formula & symmetry & case & functional & remark & result & expt. \\
\hline
21H-SiC & - & - & r2SCAN + SOC & - & intrinsic thermopower at 900 K with a scattering rate proportional to the density of states -1114 μV/K & - \\
AgReCl$_6$ & No. 12 & - & r2SCAN+rVV10 & - & magnetic moment 0.00 Bohr magnetons per atom & - \\
VPdAu$_6$ & No. 123 & - & r2SCAN + SOC & - & MAE density 0.51 MJ/m³; MAE 0.43 meV per magnetic atom & - \\
TlOs(SO4)2 & C2/m & 189Os Mössbauer spectrum & r²SCAN & - & Os Mössbauer quadrupole coupling constant e²qQ -19.76 mm/s; zz component of the Os electric-field-gradient tensor in its principal axis system -27.7 ×10²¹ V/m²; Os quadrupolar asymmetry parameter η$_Q$ 0.86 & - \\
monoclinic ZrO$_2$ & No. 14 & Cl–Sr defect pair (ClO–SrZr) & PBE0 & - & pair binding energy (Cl$_{O}^{+}$ + Sr$_{Zr}^{2-}$ → (Cl$_{O}$-Sr$_{Zr}$)$^{-}$, positive means attraction) 1.04 eV; pair binding energy (Cl$_{O}^{0}$ + Sr$_{Zr}^{2-}$ → (Cl$_{O}$-Sr$_{Zr}$)$^{2-}$, positive means attraction) 0.87 eV & - \\
Ba$_2$CoN$_2$ & No. 139 & - & r2SCAN shifted to the HSE06 gap & - & n$_o$(589 nm) 2.87; refractive index along the c axis at 589 nm 3.19 & - \\
TiMnRhAl & No. 119 & - & r²SCAN & - & spin-wave velocity along the slowest direction 34 km s⁻¹ & - \\
ErAcNpO$_6$ & No. 163 & - & r²SCAN & 4f levels left out & formation energy per atom including spin-orbit coupling -3.570 eV atom⁻¹ & - \\
Cr$_2$Rh$_3$ & No. 139 & - & r2SCAN + SOC & - & MAE density 1.75 MJ/m³; MAE 0.37 meV per magnetic atom & - \\
EuAu$_2$Ge$_2$ & No. 139 & - & r²SCAN & - & Au quadrupolar coupling magnitude 67.6 MHz; highest Au NQR frequency 33.8 MHz & - \\
Sr$_4$PdAu & No. 15 & gold-197 Mössbauer spectra & r2SCAN+rVV10 & - & nuclear quadrupole splitting of Au 0.64 mm/s; zz component of the Au electric-field-gradient tensor in its principal axis system 6.01 ×10²¹ V/m²; Au quadrupolar asymmetry parameter η$_Q$ 0.05 & - \\
KCr(C2O4)2·2H2O & C2/m & - & r2SCAN + SOC & - & MAE density 0.053 MJ/m³; MAE 0.077 meV per magnetic atom & - \\
Sr$_4$SbNTe & No. 63 & - & r2SCAN + SOC & The undoped crystal's own electrons and holes change the coefficient by 10 μV/K or more up to 10¹⁹ per cm³ at 900 K, and the second set's often at heavier doping and lower temperature too. Those values hang on the gap, and on giving electrons and holes the same relaxation time. r2SCAN usually makes a gap too narrow. HSE06 gives these bands a gap of 1.09 eV & intrinsic S$_{aa}$(300 K) -347 μV/K; Seebeck coefficient S$_b$ of the undoped material at 300 K -210 μV/K & - \\
4H-AlN & No. 186 & Ti dopant on an Al site (TiAl), Wyck. 2a, frac. coords. 0 0 0, most defect-favoring growth limit & r2SCAN with HSE06 band edges & - & formation energy (E$_F$ = E$_g$/2) 0.84 eV & - \\
La$_5$Zn$_2$Te & No. 140 & - & r²SCAN & - & zz component of the Zn electric-field-gradient tensor in its principal axis system -4.09 ×10²¹ V/m²; Zn quadrupolar asymmetry parameter η$_Q$ 0.37; Zn quadrupolar coupling magnitude 12.1 MHz; highest Zn NQR frequency 3.53 MHz; zz component of the Te electric-field-gradient tensor in its principal axis system -12.7 ×10²¹ V/m²; Te quadrupolar asymmetry parameter η$_Q$ 0.00 & - \\
CdSnP$_2$(101) on AgAlSe$_2$(101) & - & - & r2SCAN+rVV10 & - & interface dipole energy -0.46 eV & - \\
Ba$_2$Si$_5$N$_8$ & No. 31 & Tb dopant on a Ba site (TbBa), Wyckoff site 2a, x = 0, y = 0.14, z = 0.37 & r2SCAN with HSE06 band edges & further charges may be stable; 4f levels left out & trap level E$_t$ − E$_v$ (+/0) 3.83 eV; donor ionization energy (+/0) 0.30 eV; acceptor ionization energy (0/-) 3.85 eV; trap depth E$_c$ − E$_t$ (0/-) 0.28 eV & - \\
BaMnSbF & No. 129 & - & r²SCAN & - & AFM ordering temperature (T$_N$) 173 K; T$_{ord}$ (mean field) 745 K; magnon bandwidth 84 meV; spin-wave velocity v$_{sw}$ (maximum) 23 km s⁻¹ & Néel temperature = 272 K (by neutron diffraction, on a powder) \\
CaBi6V4O20 & P-1 & O vacancy, site 2i at 0.06 0.81 0.42 & DD-RSH-CAM & further charges may be stable & trap depth E$_c$ − E$_t$ (2+/+) 1.70 eV; donor ionization energy (+/0) 0.73 eV & - \\
Ca$_2$Mg(PO$_4$)$_2$·2H$_2$O & No. 2 & interstitial H (H$_{i}$) & HSE & - & trap level E$_t$ − E$_v$ (+/-) 4.55 eV; trap depth E$_c$ − E$_t$ (+/-) 2.92 eV & - \\
Mg$_2$Pd$_4$AuBi & No. 166 & gold-197 Mössbauer spectra & r²SCAN & - & nuclear quadrupole splitting of Au -0.25 mm/s; zz component of the Au electric-field-gradient tensor in its principal axis system -2.37 ×10²¹ V/m²; Au quadrupolar asymmetry parameter η$_Q$ 0.00 & - \\
AuN2Te & P-1 & - & r2SCAN+rVV10 shifted to the HSE06 gap & - & absorption coefficient at 589 nm from direct transitions 27 per μm & - \\
ordered Hf$_{0.25}$Zr$_{0.75}$O$_2$ & No. 121 & Nb dopant on a Hf site (NbHf), at the allowed chemical potentials that minimize its formation energy & r2SCAN with HSE06 band edges & - & formation energy at the VBM for charge state +1 -3.85 eV; formation energy at the VBM for charge state 0 0.42 eV; formation energy at the VBM for charge state -1 5.05 eV & - \\
YbMgAu & No. 62 & - & r²SCAN & - & zz component of the Au electric-field-gradient tensor in its principal axis system 14.5 ×10²¹ V/m²; Au quadrupolar asymmetry parameter η$_Q$ 0.90 & - \\
BaAu2Ga2Sn & P-3m1 & - & r²SCAN & - & zz component of the Au electric-field-gradient tensor in its principal axis system 12.6 ×10²¹ V/m²; Au quadrupolar asymmetry parameter η$_Q$ 0.00 & - \\
CuAgAu & P21/m & - & r²SCAN & - & Ag quadrupolar asymmetry parameter η$_Q$ 0.07 & - \\
ordered LiTa$_{0.25}$Nb$_{0.75}$O$_3$ & No. 146 & Li-on-Nb antisite defect (LiNb), Wyck. 3a, frac. coords. 0 0 0.11, most defect-favoring growth limit & r2SCAN with HSE06 band edges & further charges may be stable & formation energy at the VBM for charge state +2 3.37 eV; formation energy at the VBM for charge state +1 3.43 eV; formation energy at the VBM for charge state 0 5.32 eV; formation energy at the VBM for charge state -1 7.44 eV; formation energy at the VBM for charge state -2 9.97 eV; formation energy at the VBM for charge state -4 13.48 eV & - \\
TiFePtZn & No. 216 & - & r²SCAN & - & N_3d(E$_F$) of Ti in states/(eV·Ti atom) 0.38; N_3d(E$_F$) of Fe in states/(eV·Fe atom) 0.50; N_5d(E$_F$) of Pt in states/(eV·Pt atom) 0.12; N_3d(E$_F$) of Zn in states/(eV·Zn atom) 0.009 & - \\
Mg8Ir2In & C2/m & 193Ir Mössbauer spectrum & r²SCAN & - & nuclear quadrupole splitting of Ir -0.68 mm/s; zz component of the Ir electric-field-gradient tensor in its principal axis system -4.09 ×10²¹ V/m²; Ir quadrupolar asymmetry parameter η$_Q$ 0.72 & - \\
CsHgSbTe$_3$ & No. 36 & - & r2SCAN+rVV10 shifted to the HSE06 gap & - & absorption threshold for vertical transitions at α = 10 μm⁻¹ 1.88 eV & - \\
Fe2Sb3Se & Pm & - & r2SCAN + SOC & - & MAE density 0.28 MJ/m³; MAE 0.10 meV per magnetic atom & - \\
Ca$_2$Al & No. 139 & - & r²SCAN & - & magnetic moment 0.00 Bohr magnetons per atom & - \\